According to LDA, NbWS$_2$Se$_2$ (space group No. 156) (remark: doubtful: it includes the strain energy of another functional's geometry) has a formation energy of -0.9 eV per atom.
According to LDA, Ni$_2$GeSi (space group No. 26) has a density of states within about 0.2 eV of the Fermi level of 0.304 states/eV per atom.
According to r²SCAN, RbLuO2 (space group R-3m) has a lowest optical phonon at the zone centre (negative if imaginary) of 72.97 cm⁻¹.
At the PBEsol+D3(BJ) level, infinite-layer CaCuO$_2$ ((100) biaxial strain, ε = -4.5%) shows a density of states within about 0.2 eV of the Fermi level of 0.177 states/eV per atom, a mean Fermi velocity of 6.534 10⁵ m/s and an energy relative to the unstrained cell of 45.99 meV/atom.
According to HSE06@PBE, a sheet of SnGeS$_2$ has an ionization potential of 5.1 eV.
According to GGA-PBE, CuNi$_2$AuSn$_2$ (space group No. 164) (constrained to the CuPd$_2$AuSn$_2$ lattice) has a density of states within about 0.2 eV of the Fermi level of 0.419 states/eV per atom.
According to PET-OMAD-S+D3(BJ) (machine-learned potential), 33R-silicon carbide (uniaxial strain ∥ [0001]: +0.8%) has a volume of 10 Å³ per atom. Experimentally, unstrained SiC (P3m1) has a volume of 10.34 Å³/atom (diffraction).
According to r2SCAN+D3(BJ), Cs2CaH2Cl2 (space group P4/mmm) has a mean electron effective mass of 1.17 electron masses.
According to PBE+D3, GaPO4 (space group I-4) (remark: doubtful) has a hole mass (harmonic mean over directions) of 4.852 m_e.
According to SevenNet-l3i5 (machine-learned potential), InNO4 (space group P3221) (remark: without LO-TO splitting) has a highest zone-center phonon frequency of 1047 cm⁻¹.
According to PBE0@PBE, Mg$_2$Pt$_3$O$_8$ (space group No. 166) ((10$\bar{1}$0) biaxial strain, ε = +3%) has a calculated band gap of 4.1 eV.
At the RPBE level, Ta$_5$NbN$_3$ (space group No. 8) (remark: doubtful: it includes the strain energy of another functional's geometry) shows a formation energy of -0.8 eV per atom.
At the GGA-PBEsol level, Al$_3$InN$_4$ (space group No. 47) shows a density of 5.515 g/cm³, a mean distance to the nearest neighbour of 2.051 Å, a lattice constant a of 2.966 Å, a lattice constant b of 4.255 Å, a lattice constant c of 6.007 Å and a mean distance from the Al site to its 6 nearest neighbours of 2.091 Å.
At the SevenNet-l3i5+D3(BJ) (machine-learned potential) level, LiCdN (space group No. 14) shows a bulk modulus of 59 GPa.
At the HSE03 level, CdMnS$_2$ (space group No. 156) (remark: not the ground state) shows a net magnetic moment of 1.2 μB per atom.
According to PET-OMat-S+D3(BJ) (machine-learned potential), cubic aluminum phosphide has a volume of 20 Å³ per atom.